r2SCAN+D4 predicts that La2SeF2Cl2 (R-3m) (-2.4% uniaxial strain along [1-100]) has a calculated lowest direct bandgap of 2.974 eV. r2SCAN0 gives Mg2Si (Fm-3m) (biaxially strained by +1% in the (111) plane) a calculated lowest direct bandgap of 3.428 eV, a strain energy per atom of 1.725 meV per atom and a mean biaxial stress (tension positive) of 1.409 GPa. In the lab, unstrained Mg2Si (Fm-3m) shows a smallest direct gap of 2.17 eV (roughly, at 77 K, by reflectivity). HSE06 hybrid DFT predicts that ST12 Ge (biaxially strained by +1.5% in the (001) plane) has a calculated lowest direct bandgap of 0.792 eV, a strain energy per atom of 4.944 meV per atom and a mean biaxial stress (tension positive) of 2.473 GPa. evGW@r2SCAN gives SnSiO4 (Cmmm) a calculated lowest direct bandgap of 5.391 eV. r2SCAN meta-GGA gives Au2MgF8 (C2/m) a calculated lowest direct bandgap of 2.090 eV. TASK gives InSnRbBr4Cl2 (C2) (biaxially strained by -1.6% in the (001) plane) a calculated lowest direct bandgap of 3.359 eV. HSE06 hybrid DFT gives HfLa2MgO6 (R-3) (lattice parameters set to MgLa2GeO6 values) a calculated lowest direct bandgap of 6.407 eV. HSE06 hybrid DFT gives wurtzite LiI a calculated lowest direct bandgap of 5.404 eV. Measurements on LiI (P63mc) find an optical gap of 6.12 eV (film, exciton spectrum). HSE06 hybrid DFT gives chalcopyrite ZnGeSb2 (biaxially strained by +1.5% in the (001) plane) a calculated lowest direct bandgap of 0.310 eV, a strain energy per atom of 3.518 meV per atom and a mean biaxial stress (tension positive) of 1.437 GPa. HSE06 hybrid DFT predicts that Zn3AsCl2I (Pm) (lattice parameters set to Zn3PCl2I values) has a calculated lowest direct bandgap of 2.213 eV. HSE06 hybrid DFT gives Al3P2As (Imm2) a calculated lowest direct bandgap of 2.296 eV. HISS+SOC gives Sn2CdPbSe4 (C2/m) a calculated lowest direct bandgap of 0.900 eV and a hole effective mass (harmonic mean over directions) of 0.154 m0. GW (G0W0@HSE06) gives MgNaRbO2 (C2/c) (biaxially strained by +1.5% in the (001) plane) a calculated lowest direct bandgap of 5.342 eV. HSE06 hybrid DFT gives rock-salt CaO (Fm-3m) (+5.4% shear strain between [110] and [001]) a calculated lowest direct bandgap of 5.622 eV, a strain energy per atom of 10.18 meV per atom and a shear stress component of 4.377 GPa. Measurements on unstrained CaO (Fm-3m) find a smallest direct gap of 7.08 eV (assigned to Γ though others put the least direct gap at X, at an unstated temperature). r2SCAN meta-GGA predicts that CaMgO2 (P4/nmm) has a calculated lowest direct bandgap of 3.791 eV. GW (G0W0@HSE06) predicts that chalcopyrite GaCuS2 (ε_biax = +1.5% in the (001) plane, all other strains zero) has a calculated lowest direct bandgap of 1.993 eV. In experiments on unstrained GaCuS2 (chalcopyrite, I-42d), the band gap is 2.43 eV (direct). DD-RSH-CAM gives Zn2SrF6 (P-31m) (uniaxial strain ∥ [1-100]: -1%) a calculated lowest direct bandgap of 11.92 eV. HSE06 hybrid DFT gives PtSn2HfS8 (C2/m) a calculated lowest direct bandgap of 1.723 eV. DD-RSH-CAM predicts that BiIrZr (F-43m) (lattice parameters set to ZrIrSb values) has a calculated lowest direct bandgap of 1.401 eV. r2SCAN meta-GGA predicts that NbTl2CsSe4 (I-42m) (lattice parameters set to RbTl2NbSe4 values) has a calculated lowest direct bandgap of 2.283 eV. evGW0@r2SCAN predicts that AlInBP3 (Cm) (lattice parameters set to InAlBAs3 values) has a calculated lowest direct bandgap of 1.751 eV. PBEsol+U predicts that NbVO5 (P4/nmm) (at 6 GPa) has a calculated lowest direct bandgap of 1.849 eV. DD-PBE0 gives Zn2STe (P-4m2) (-0.8% uniaxial strain along [001]) a calculated lowest direct bandgap of 1.793 eV. DSH predicts that NbLi3O4 (I4/mmm) (at 9 GPa) has a calculated lowest direct bandgap of 3.554 eV.